Simulation summary

SrCa$_{2}$Te$_{3}$(001) surface [#71], 13.6 Å thick film by PBEsol → ionization potential 4.4 eV
Nb$_{5}$Se$_{4}$(101) surface [#87], 6.4 Å thick film by SG4 (remark: doubtful: it includes the strain energy of another functional's geometry) → surface energy 1.5 J m-2
CsF$_{2}$ [#139], substitutional Rb on the Cs site, substituted fraction x = 1/18 by DSH → calculated largest gap near E$_{F}$ 7.600 eV, calculated electronic gap between occupied and empty levels 7.600 eV
YAu3Ga2 [C2/m] by mBEEF → density of states N(E) averaged over approximately E$_{F}$ ± 0.4 eV 0.332 states/eV per atom
LaScNi$_{2}$Sn$_{2}$ [#12], neutral Sc vacancy, supercell size: 24 atoms, reference: pure elements by HSE06 (remark: doubtful: it includes the strain energy of another functional's geometry) → E$_{form}$ 3.4 eV
In$_{2}$Te$_{3}$ (diindium tritelluride) [#1], ultrathin sheet, 3L by rVV10 (remark: doubtful) → electron affinity (EA) 5.3 eV
VO2 [Cmcm], (110) surface, 9.3 Å film by HSE06 → highest spin moment of any atom 1.240 μ_B
SrCaSCl2 [P2/m] by vdW-DF2 → electron effective mass m* 0.76 m_0
RuRh$_{2}$Al$_{3}$ [#123] by optB88-vdW → density of states N(E) averaged over approximately E$_{F}$ ± 0.4 eV 0.300 states/eV per atom
MgZn$_{2}$Al$_{3}$Sb$_{3}$Te$_{3}$ [#8] by HSE06 → calculated E$_{g}$ 2.2 eV
rhombohedral ScCuO$_{2}$ by HSE06 → calculated largest gap near E$_{F}$ 3.628 eV, calculated electronic gap between occupied and empty levels 3.628 eV [experimental value: optical gap = 3.88 eV (3-layer polytype, powder, UV-vis absorption spectra)]
Ge$_{3}$Si$_{2}$C(11$\bar{2}$0) surface [#156], 5.5 Å thick film by r2SCAN → density of states N(E) averaged over approximately E$_{F}$ ± 0.2 eV 0.256 states/eV per atom
CsRbHCl(11$\bar{2}$0) surface [#160], 9.1 Å thick film by r2SCAN → calculated E$_{g}$ 3.3 eV
Sr$_{2}$CaGa$_{2}$Ge$_{2}$(010) surface [#71], 4.6 Å thick film by optB88-vdW → WF 2.7 eV
Li$_{2}$TlAsS$_{4}$(100) surface [#121], 9.9 Å thick film by HSE06 → calculated E$_{g}$ 2.8 eV
Ag$_{2}$HgSnS$_{2}$Se$_{2}$ [#1] by PBEsol → formation energy from the elements -0.2 eV/atom
TiV$_{2}$C$_{2}$(010) surface [#71], 4.0 Å thick film by HISS → WF 3.9 eV
Sn$_{2}$GeSi [#11] by r2SCAN (remark: doubtful: the gap is so narrow that the bands may be inverted) → harmonic average of the effective mass of holes over crystal directions 0.052 m_0
TiCoSi [P4/nmm] by HSEsol → density of states N(E) averaged over approximately E$_{F}$ ± 0.4 eV 0.478 states/eV per atom
G-phase MnAl$_{12}$, substitutional W on the Mn site, substituted fraction x = 1/4 by HSE06 (remark: doubtful: it includes the strain energy of another functional's geometry) → substitution energy E$_{sub}$ -1.8 eV
Mo$_{2}$CrMn$_{3}$ [#166], substitutional Ni on the Cr site, substituted fraction x = 1/4 by PBEsol → density of states N(E) averaged over approximately E$_{F}$ ± 0.4 eV 1.272 states/eV per atom
In$_{2}$SbBi [#122] by HLE16 → calculated E$_{g}$ 0.0 eV
Cd$_{3}$HgS$_{2}$Te$_{2}$ [#38], substitutional Ag on the Cd site (site 1 of 2), substituted fraction x = 1/12 by HSE06 (remark: doubtful: the k-mesh, or the interpolation on it, may be too coarse) → calculated largest gap near E$_{F}$ 0.742 eV
HfMoN$_{2}$ [#187] by PBEsol → formation energy from the elements -1.1 eV/atom
Cu$_{2}$AlBSe$_{4}$ [#82], substitutional Ni on the B site, substituted fraction x = 1/4 by r²SCAN+rVV10 → substitution energy E$_{sub}$ 0.0 eV
NaBa$_{2}$Ni$_{3}$O$_{6}$ [#69], neutral Na interstitial, 24-atom supercell by PBEsol+SOC → M$_{tot}$ per cell 0.987 μ_B, highest spin moment of any atom 0.191 μ_B, max. abs. orbital moment on a single atom 0.032 μ_B
TaPt$_{5}$(100) surface [#12], 12.6 Å thick film by r2SCAN → surface energy 2.1 J m-2
RbMgMnCl$_{6}$(100) surface [#5], 13.0 Å thick film by r2SCAN → highest spin moment of any atom 3.763 μ_B
HfTi$_{3}$As$_{2}$P$_{2}$(11$\bar{2}$0) surface [#156], 7.1 Å thick film by optB88-vdW (remark: doubtful) → WF 4.4 eV
NiAs-type titanium monoselenide, substitutional Pt on the Ti site, substituted fraction x = 1/18 by HSE12s → density of states N(E) averaged over approximately E$_{F}$ ± 0.4 eV 0.485 states/eV per atom
Ca$_{7}$CuPt$_{2}$O$_{12}$ [#5], substitutional N on the O site (site 3 of 6), substituted fraction x = 1/24 by PBEsol → M$_{tot}$ per cell 1 μ_B, highest spin moment of any atom 0.531 μ_B
rock-salt strontium sulphide by vdW-DF → formation energy from the elements -2.5 eV/atom [experimental value: formation enthalpy = -108.1 kcal/mol, or -2.344 eV/atom (NaCl type)]